Simulation summary

| Compound | Symmetry | Method | Bulk modulus K [GPa] | experiment |
|---|---|---|---|---|
| orthorhombic TaV3SiTe4 | Ama2, no. 40 | DFT-PBEsol | 20 | - |
| UZrN2 | R-3m | DFT (r2SCAN) | 230 | - |
| rhombohedral Pt3Cu4Be16Ge | R3m, no. 160 | DFT (r2SCAN) | 164 | - |
| trigonal Ag2TiS3 | P31m, no. 157 | r²SCAN+rVV10 | 79 | - |
| Ta2CSe2 | P-3m1 | DFT (r2SCAN) | 53 | - |
| rhombohedral Sr2Zr3N5 | R-3m, no. 166 | DFT (r2SCAN) | 178 | - |
| monoclinic Ca3AlN3 | P21/c, no. 14 | r²SCAN+rVV10 | 105 | - |
| orthorhombic Cd2Zn3Se3S2 | Cmc21, no. 36 | DFT (r2SCAN) | 63 | - |
| Li2FeO4 | Fd-3m | r²SCAN+rVV10 | 84 | - |
| orthorhombic CrHf2N4 | Pnma, no. 62 | DFT (r2SCAN) | 250 | - |
| triclinic Na3Ru4O12 | P1, no. 1 | DFT (r2SCAN) | 69 | - |
| CsNi16Al10Te2 | P4/mmm | DFT-PBEsol | 92 | - |
| yttrium orthoaluminate perovskite | - | DFT (r2SCAN) | 210 | bulk modulus = 204 GPa (room-temperature measured value quoted from Poirier) |
| orthorhombic ZnInGa2As3Te | Cmc21, no. 36 | DFT (r2SCAN) | 60 | - |
| Fe2Au | I4/mmm | DFT (r2SCAN) | 162 | - |
| tetragonal Ta3S2 | I4/mmm, no. 139 | r²SCAN+rVV10 | 82 | - |